DFT results

crystal	symmetry	method	remark	result	measured
tetragonal CrCoN2	P-4m2	r²SCAN	-	largest atomic moment 2.03 μB; magnetisation 0.24 T; size of the spin polarisation at Fermi level 16 %; lead of parallel spins over the best other order -155.9 meV per magnetic atom	-
ZnFeO3	R3	r2SCAN+U	-	volume 10 Å³/atom	-
A15 PbNb3	-	r²SCAN	-	volume 19 Å³/atom	volume = 18.30 Å³/atom (diffraction)
orthorhombic CuSO4	Cmcm	r2SCAN+rVV10	-	energy of formation -1.2 eV/atom	CuSO4 (chalcocyanite, Pnma): formation enthalpy = -771.4 kJ/mol (298.15 K)
cubic InCs2SbBr6	Fm-3m	HSE	-	theoretical band gap 0.5 eV	-
NiAs-type LaI	-	r2SCAN+rVV10	-	volume 34 Å³/atom	volume = 32.46 Å³/atom (diffraction)
hexagonal PdTbSb	P63mc	GGA-PBE	-	density 9.37 g/cm³; states at Fermi level 0.12 per eV per atom	-
monoclinic CdBeP2Se	P21/c	GGA-PBE	-	volume 21 Å³/atom	-
B4SeS3	R-3m	r²SCAN	-	net moment 0.0 μB/atom	-
Li2MgI4	Fd-3m	GGA-PBE	-	theoretical band gap 3.2 eV	-
CuF3	Pm-3m	r²SCAN	-	density 3.88 g/cm³; energy above competing phases 48 meV/atom; cohesive energy 3.25 eV/atom	-
trigonal FeBa2O3	P-3m1	r2SCAN+U	the magnetic order is undecided	largest atomic moment 3.62 μB; magnetisation 0.47 T; lead of parallel spins over the best other order 0.0 meV per magnetic atom	-
orthorhombic PtGdCe	Pnma	r²SCAN	-	volume 26 Å³/atom	-
orthorhombic CoPS	Pca21	HSE	-	theoretical band gap 2.1 eV	CoPS (pyrite-type derivative, tetragonal): band gap = 0.4 eV (298 K)
RbInSe2	I4/mcm	a fit to the RPA's screening (on r2SCAN's bands)	-	inverse range of the screening 1.19 Å⁻¹	-
Ga2SO2F4(SO4)2	Cm	r2SCAN+rVV10	-	net moment 0.0 μB/atom	-